Calculated properties

* alpha-pentatantalum trisilicide (I4/mcm, No. 140): PET-OMAD-S (machine-learned potential) volume 16 Å³ per atom [measured: volume = 15.44 Å³/atom (diffraction)]
* GaAlO3 (Cm): r²SCAN+D3(BJ) volume 10 Å³ per atom
* InB4Sb5 (R3m): LDA theoretical band gap 0.0 eV
* Al2NP (P3m1): SevenNet-l3i5 (machine-learned potential) bulk modulus 107 GPa